DFT results

formula	space group	functional	remark	result	measured
Al3ZnMg3Ge2	P-62m	r²SCAN	-	absorption cross section per particle volume (C_abs/V) for a small sphere immersed in water, 400 to 700 nm 7.0 μm²/μm³; absorption cross section per particle volume (C_abs/V) for a small sphere immersed in water, 700 to 1350 nm 3.5 μm²/μm³	-
PbKPS4	Pnma	HSE06	-	calculated direct gap E_g^dir 3.29 eV; calculated E_g (with SOC) 3.02 eV; calculated lowest direct bandgap including spin-orbit interaction 3.08 eV	-
Ru4Ce3Ge13	P42mc	r²SCAN	-	magnetisation μ_0M 0.014 T; spin polarization P at the Fermi energy -13 %	-
C19H17NaO19Zn3	P1	HSE06	-	calculated direct gap E_g^dir 4.76 eV; calculated E_g (with SOC) 4.73 eV	-
NaSeH	R3m	r²SCAN shifted to the HSE06 gap	-	refractive index n (λ → ∞) 1.92; high-frequency relative permittivity 3.67; real refractive index (589 nm) 1.99; long-wavelength birefringence 0.030; Δn(589 nm) 0.010; V-number 17	-
ordered PbSe0.25S0.75	R-3m	r²SCAN+rVV10	-	cell volume per atom 26.9 Å³ per atom	-
C8H5ClN4	P-1	r²SCAN+rVV10	-	cell volume per atom 10.8 Å³ per atom	volume = 11.48 Å³/atom (187 K, diffraction)
Ga7Pt4Y3	C2/m	r²SCAN	-	electron occupation of the 4d subshell per yttrium atom 2.0; Y 4d-band center vs. E_F (occupied states) -2.81 eV; electron occupation of the 5d subshell per platinum atom 8.9; Pt 5d-band center vs. E_F (occupied states) -3.79 eV; electron occupation of the 4s subshell per gallium atom 1.1; Ga 4s-band center vs. E_F (occupied states) -6.85 eV	-
aluminum niobate	Pnc2	r²SCAN	-	pressure coefficient of the band gap dE_g/dP 3.3 meV/GPa; calculated volumetric deformation potential of the energy gap -0.68 eV; calculated V(∂E_g^dir/∂V) -0.47 eV; K 206 GPa	-
SmCsGeSe4	P212121	r²SCAN+rVV10	-	elastic stiffness C44 9.9 GPa; elastic stiffness C55 4.8 GPa; elastic stiffness C66 12.5 GPa	-
niobium gallium carbide	R-3m	r²SCAN	-	G-modulus 77.3 GPa; E-modulus 202 GPa; transverse contraction ratio 0.31; mass density 7.61 g/cm³; K 176 GPa; elastic anisotropy index Aᵁ 0.61	Nb2GaC (P63/mmc): density = 7.73 g/cm³ (theoretical density from lattice parameters)
SnAl4Au3Ba2	P-4m2	r²SCAN	-	reflectivity for light of wavelength 450 nm 49 %; reflectivity for light of wavelength 550 nm 55 %; reflectivity for light of wavelength 633 nm 58 %; reflectivity for light of wavelength 650 nm 59 %	-
RuTa3Ti2	P63/mmc	r²SCAN	-	absorption cross section per particle volume (C_abs/V) for a small sphere immersed in water, 400 to 700 nm 12 μm²/μm³; absorption cross section per particle volume (C_abs/V) for a small sphere immersed in water, 700 to 1350 nm 2.8 μm²/μm³	-
Nb6TaZr	Amm2	r²SCAN	-	cell volume per atom 18.6 Å³ per atom	-
Ir3Rh3La2B4	P2/m	r²SCAN	metallic, and in good metals electrons carry most of the heat	Pugh's ratio B/G 2.20; v_l 5.46 km s⁻¹; v_t 2.90 km s⁻¹; average sound velocity 3.25 km s⁻¹; θ_Debye 403 K; theoretical minimum κ_L 1.1 W m-1 K-1	-
RhFeTeO6	P42nm	r²SCAN+U	-	electric field gradient V_zz at Fe 1.64 ×10²¹ V/m²; asymmetry parameter of the electric field gradient at Fe 0.60; electric field gradient V_zz at Rh 4.11 ×10²¹ V/m²; asymmetry parameter of the electric field gradient at Rh 0.61; electric field gradient V_zz at Te -3.11 ×10²¹ V/m²; asymmetry parameter of the electric field gradient at Te 0.23	-
ScAg2SrF8	P-1	r²SCAN	-	elastic stiffness C24 3.3 GPa; elastic stiffness C25 1.0 GPa; elastic stiffness C26 -5.9 GPa; elastic stiffness C34 12.7 GPa; elastic stiffness C35 -3.4 GPa; elastic stiffness C36 -7.0 GPa	-
NbTi3N	Pm-3m	r²SCAN	-	reflectance trough wavelength 490 nm; reflectance R(λ_dip) 53 %	-
La4SiPTe2	P2/m	r²SCAN+rVV10	-	electron occupation of the 5d subshell per lanthanum atom 2.0; electron occupation of the 4f subshell per lanthanum atom 0.2; La 4f-band center vs. E_F (occupied states) -2.01 eV; electron occupation of the 3p subshell per silicon atom 3.0; Si 3p-band center vs. E_F (occupied states) -1.29 eV; electron occupation of the 3p subshell per phosphorus atom 3.8	-
CoC4O4·4H2O	C2/c	HSE06	-	calculated E_g 3.41 eV	-
Ir3Hf2Mg2	R-3m	r²SCAN	-	unscreened plasma energy of the conduction electrons 4.14 eV; minimum unscreened ħω_p over polarizations 3.27 eV; energy of the lowest-lying plasmon 14.43 eV; plasmonic quality factor −ε_1/ε_2 at 633 nm 0.12; solar absorptance at zero transmittance 44 %; light transmittance τ_v of a 10 nm layer 32 %	-
Rh3MgCa2	P63/mmc	r²SCAN	metallic, and in good metals electrons carry most of the heat	Pugh's ratio B/G 3.27; v_l 4.73 km s⁻¹; v_t 2.20 km s⁻¹; average sound velocity 2.48 km s⁻¹; θ_Debye 279 K; theoretical minimum κ_L 0.73 W m-1 K-1	-
KSb2Se4	P-1	r²SCAN+rVV10 shifted to the HSE06 gap	-	calculated offset of the absorption onset above the band gap 0.40 eV; threshold energy for direct absorption of 10 per micrometer 2.19 eV; linear absorption coefficient (direct transitions, 589 nm) 6.1 per μm; theoretical maximum power conversion efficiency of a 0.5 μm thick solar cell from direct absorption 17.2 %	-
Ag2Br2Cl	C2/m	r²SCAN+rVV10	-	ΔH_f -0.46 eV per atom	-
Y4AgInO	Cmcm	r²SCAN	-	reflectivity for light of wavelength 450 nm 49 %; reflectivity for light of wavelength 550 nm 53 %; reflectivity for light of wavelength 633 nm 55 %; reflectivity for light of wavelength 650 nm 55 %	-
PtPd5La2	Pbam	r²SCAN	-	imaginary part of the interband dielectric function at 0.5 eV 3.6; imaginary part of the interband dielectric function at 0.75 eV 1.1; imaginary part of the interband dielectric function at 1 eV 0.65; imaginary part of the interband dielectric function at 1.25 eV 0.45; imaginary part of the interband dielectric function at 1.5 eV 0.83; imaginary part of the interband dielectric function at 2 eV 19	-
Na3Mn2Te4	C2/c	r²SCAN+rVV10	-	Mn-3d N(E_F) per eV per Mn atom 0.086; Te-5s N(E_F) per eV per Te atom 0.003; Te-5p N(E_F) per eV per Te atom 0.18	-
TiV3W2	P-3m1	r²SCAN	-	reflectivity for light of wavelength 450 nm 57 %; reflectivity for light of wavelength 550 nm 61 %; reflectivity for light of wavelength 633 nm 60 %; reflectivity for light of wavelength 650 nm 61 %	-
Na2HTeSO5F3	P21/c	r²SCAN	-	cell volume per atom 12.6 Å³ per atom	-
SiO2	Ima2	r²SCAN shifted to the HSE06 gap	-	threshold energy for direct absorption of 1 per micrometer 9.12 eV; calculated offset of the absorption onset above the band gap 1.67 eV; threshold energy for direct absorption of 10 per micrometer 9.53 eV; linear absorption coefficient (direct transitions, 589 nm) 0.00 per μm; theoretical maximum power conversion efficiency of a 0.5 μm thick solar cell from direct absorption 0.0 %	-
Bi3Sn3La10	P-62m	r²SCAN	-	ΔH_f -0.92 eV per atom	-
NiPbRb2F6	Fm-3m	r²SCAN+U	-	magnetic moment per atom 0.00 μ_B/atom	-